Computed values

According to r2SCAN+rVV10, a random alloy of Cd0.625Ti0.375S [P63mc] (remark: The cell didn't keep the structure that is given, since its atoms moved up to 1.2 Å from their sites, so its values are those of a distorted form) has an atomic volume of 22.9 A^3/atom. According to r2SCAN+rVV10, a random substitutional alloy of GaSe0.636Te0.364 [P63/mmc] has an atomic volume of 26.9 A^3/atom. At the r²SCAN level, a random alloy of ZrHfSi [I4/mcm] shows an atomic volume of 19.0 A^3/atom. At the r2SCAN+rVV10 level, a random substitutional alloy of AgInS0.75Te1.25 [I-42d] shows an atomic volume of 29.6 A^3/atom. Measurements on Li3NbO4 (I-43m) find a volume of 9.30 Å³/atom (295 K, diffraction). According to r²SCAN, cation-ordered rock-salt lithium orthoniobate has an atomic volume of 9.2 A^3/atom. According to r²SCAN, a random substitutional alloy of Ti2In0.5Al0.5N [P63/mmc] has an atomic volume of 13.7 A^3/atom. According to r2SCAN+U, a random substitutional alloy of GdCr0.5Ti0.5O3 [Pnma] has an atomic volume of 11.6 A^3/atom. According to r²SCAN, a random alloy of Ba3VNbO8 [R-3m] has an atomic volume of 16.6 A^3/atom. According to r²SCAN, a random substitutional alloy of Mg0.5La0.5CoGe [P4/nmm] has an atomic volume of 18.4 A^3/atom. At the r2SCAN+rVV10 level, monoclinic BiS2 (bismuth disulfide) [C2/m] shows an atomic volume of 24.0 A^3/atom. According to r²SCAN, tetragonal ordered Sn0.5Ge0.5O2 [I41md] has an atomic volume of 10.7 A^3/atom. At the r²SCAN level, monoclinic Ba5SrO6 [C2/m] shows an atomic volume of 20.6 A^3/atom. At the r²SCAN level, a random substitutional alloy of Bi0.75Gd1.25Sn2O7 [Fd-3m] (remark: The cell didn't keep the structure that is given, since the atoms of one kind of site moved 0.17 Å together, so its values are those of a distorted form) shows an atomic volume of 13.3 A^3/atom. According to r²SCAN, orthorhombic Al4SnO7 [Pmn21] has an atomic volume of 13.5 A^3/atom. According to r2SCAN+rVV10, CoTaS4 [Pmn21] has an atomic volume of 18.4 A^3/atom. At the r2SCAN+rVV10 level, monoclinic CaIn2I4 [C2/m] shows an atomic volume of 39.4 A^3/atom.